DFT results

| formula | symmetry | case | functional | remark | result | measured |
|---|---|---|---|---|---|---|
| As3 Bi1 Fe4 Li4 | P4mm | treated as non-magnetic | GGA-PBEsol | - | density of electronic states g(E) within roughly 0.4 eV on either side of the Fermi level 0.679 states/eV per atom; relative energy vs. the run started from ferromagnetic order 5.44 meV per Fe atom | - |
| Cr1 Ga2 O4 | Fd-3m | - | revPBE | not the ground state; doubtful | density of electronic states g(E) within roughly 0.4 eV on either side of the Fermi level 0.481 states/eV per atom | - |
| RbZrFeAs2 | I-4m2 | spins ferromagnetic | DFT-LDA | - | density of electronic states g(E) within roughly 0.4 eV on either side of the Fermi level 0.655 states/eV per atom; spin polarisation in the vicinity of the Fermi level -68.95 %; highest spin magnetic moment among all atomic sites 2.696 μ_B | - |
| Ge1 Si1 Sn1 | Pmm2 | - | GGA-PBEsol | - | density of electronic states g(E) within roughly 0.4 eV on either side of the Fermi level 0.109 states/eV per atom | - |
| Co3 Te4 | Fd-3m | (001)-plane biaxial strain: +3% | r²SCAN | - | density of electronic states g(E) within roughly 0.4 eV on either side of the Fermi level 0.608 states/eV per atom; spin polarisation in the vicinity of the Fermi level -32.38 %; highest spin magnetic moment among all atomic sites 1.546 μ_B | - |
| N3 Nb2 Ti1 | P4/mmm | - | revPBE | - | density of electronic states g(E) within roughly 0.4 eV on either side of the Fermi level 0.480 states/eV per atom | - |
| Al1 C1 Ta1 Ti1 | P6_3mc | - | GGA-PBEsol | - | density of electronic states g(E) within roughly 0.4 eV on either side of the Fermi level 0.336 states/eV per atom; energy relative to the P-3m1 ordering with 0% unlike pairs -33.29 meV atom⁻¹ | - |
| Ge4 Hf1 Si4 Ti3 | C2 | - | GGA-PBEsol | - | density of electronic states g(E) within roughly 0.4 eV on either side of the Fermi level 0.353 states/eV per atom | - |
| lacunar spinel Mo4GaSe8 | - | (110)-plane biaxial strain: +2.4% | GGA-PBEsol | doubtful | density of electronic states g(E) within roughly 0.4 eV on either side of the Fermi level 0.339 states/eV per atom; spin polarisation in the vicinity of the Fermi level -19.52 % | - |
| As1 In3 N1 Sb1 | P3m1 | (0001)-plane biaxial strain: +1.6% | GGA-PBEsol | - | density of electronic states g(E) within roughly 0.4 eV on either side of the Fermi level 0.147 states/eV per atom; elastic strain energy 3.915 meV atom⁻¹; average of the two in-plane principal stresses (tension taken as positive) 1.454 GPa | - |
| As1 Ga2 I1 | P3m1 | with the lattice vectors of Ga2PI | rev-vdW-DF2 | doubtful | density of electronic states g(E) within roughly 0.4 eV on either side of the Fermi level 0.212 states/eV per atom | - |
| Pt1 S8 Sn2 Ti1 | P2/m | -0.75% [100] uniaxial strain | optB88-vdW | - | density of electronic states g(E) within roughly 0.4 eV on either side of the Fermi level 0.169 states/eV per atom | - |
| N3 Ta1 Ti1 W1 | Pm | - | GGA-PBEsol | - | density of electronic states g(E) within roughly 0.4 eV on either side of the Fermi level 0.210 states/eV per atom | - |
| iridium disulfide (IrS2) | Pa-3 | - | PBE+D3(BJ) | - | density of electronic states g(E) within roughly 0.4 eV on either side of the Fermi level 0.669 states/eV per atom; Hill shear modulus 95.32 GPa; Young's modulus (Voigt–Reuss–Hill average) 243.1 GPa; E − E(Pnma) 71.70 meV atom⁻¹ | - |
| Nb1 Ru9 Ta1 Ti1 | P4mm | with the lattice vectors of TiTaNbCo9 | GGA-PBE | - | density of electronic states g(E) within roughly 0.4 eV on either side of the Fermi level 0.884 states/eV per atom | - |
| Fe6 Ge6 Zr1 | P6/mmm | - | GGA-PBE | - | density of electronic states g(E) within roughly 0.4 eV on either side of the Fermi level 0.845 states/eV per atom; spin polarisation in the vicinity of the Fermi level -19.31 %; highest spin magnetic moment among all atomic sites 1.921 μ_B | ordered moment 1.96 μB (for Fe, 2 K, powder neutron diffraction) |
| Sr3Fe2O5Br2 | I4/mmm | - | DFT-LDA | - | density of electronic states g(E) within roughly 0.4 eV on either side of the Fermi level 0.404 states/eV per atom; spin polarisation in the vicinity of the Fermi level -31.53 %; highest spin magnetic moment among all atomic sites 2.857 μ_B | ordered moment 4.07 μB (for Fe, 2 K, neutron powder diffraction) |
| Ge3 Mo1 Si5 W3 | Cm | - | SCAN | - | density of electronic states g(E) within roughly 0.4 eV on either side of the Fermi level 0.138 states/eV per atom | - |
| Ir2Ni6GeSi7 | Pm | - | DFT-LDA | - | density of electronic states g(E) within roughly 0.4 eV on either side of the Fermi level 0.273 states/eV per atom | - |
| Ge3 Ti3 V2 | P6_3/mcm | +0.8% [0001] uniaxial strain | SCAN | - | density of electronic states g(E) within roughly 0.4 eV on either side of the Fermi level 0.677 states/eV per atom | - |
| Mo1 O1 S3 W1 | P1 | - | DFT-LDA | doubtful: the cells may differ in a second way, such as a distortion that only some of them made, so their differences needn't come from the stated change | density of electronic states g(E) within roughly 0.4 eV on either side of the Fermi level 0.341 states/eV per atom | - |
| Ir1 Mo1 O9 W1 | P4mm | P = 12 GPa | GGA-PBEsol | doubtful: the average over energy may be far from the value at the Fermi level itself, and can even change the other way | density of electronic states g(E) within roughly 0.4 eV on either side of the Fermi level 0.261 states/eV per atom | - |
| Ba3 O9 Ta1 Ti2 | P4/mmm | +2% biaxial strain in (001), no Poisson relaxation | r²SCAN | - | density of electronic states g(E) within roughly 0.4 eV on either side of the Fermi level 0.203 states/eV per atom; elastic strain energy 13.01 meV atom⁻¹; average of the two in-plane principal stresses (tension taken as positive) 7.899 GPa | - |
| B1 In1 N2 | R32 | P = 4 GPa | TPSS | - | density of electronic states g(E) within roughly 0.4 eV on either side of the Fermi level 0.122 states/eV per atom | - |